DFT results

When 2MC-Sb₅O₇I is calculated with B3LYP, the calculated least direct gap is 3.93 eV. Measurements on it find an optical gap of 3.3 eV (2MC, single crystal, 298 K, optical absorption edge). We ran SCAN on full-Heusler Ru₂TiSn and found that its energy of formation is -0.69 eV/atom. We ran r2SCAN+rVV10 on scandium(III) chloride (space group R3̄) and found that its lattice constant a is 6.346 Å and its lattice constant c is 17.579 Å. In experiments on ScCl3 (R-3), a = 6.378, c = 17.79 Å (293 K, diffraction). When Li₂PbGeS₄ (space group I4̄2m) is calculated with HSE06 hybrid DFT, the calculated band gap is 3.06 eV. Experimentally, Li2PbGeS4 (I-42m) has a band gap of 2.41 eV (tetragonal). We ran BLYP on alpha-sodium iridate (remark: without LO-TO splitting) and found that its top optical phonon is 520 cm-1. We ran optB88-vdW on γ-lithium aluminum oxide and found that its longitudinal speed of sound is 8.03 km/s, its transverse speed of sound is 4.49 km/s and its Debye temperature is 675 K. When LiAlO2 (phase not stated) is measured, the Debye temperature is 676 K (calorimetric, low-temperature heat capacity). When niobium tin carbide MAX phase (space group P6₃/mmc) is calculated with r2SCAN+rVV10, the lattice constant a is 3.255 Å and the lattice constant c is 13.758 Å. When it is measured, a = 3.241, c = 13.802 Å (211 MAX phase). When rutile-type nickel(II) fluoride is calculated with r2SCAN+D4 (remark: in its own antiferromagnetic order), the net moment is 0.00 μB/atom. When V2C (space group Pbcn) is calculated with PBE0, the volume is 10.5 Å³/atom. In the lab, it shows a volume of 10.99 Å³/atom (diffraction). When GdRh (space group Pm3̄m) is calculated with rev-vdW-DF2, the lattice constant a is 3.435 Å. Experimentally, it has a = 3.435 Å (diffraction). When calcium hexaboride (space group Pm3̄m) is calculated with r2SCAN meta-GGA, the energy of formation is -0.48 eV/atom. In experiments on it, the formation enthalpy is -28.6 kcal/mol (298 K). When Na2In2SiS6 (space group Cc) is calculated with vdW-DF3-opt2, the energy of formation is -0.88 eV/atom.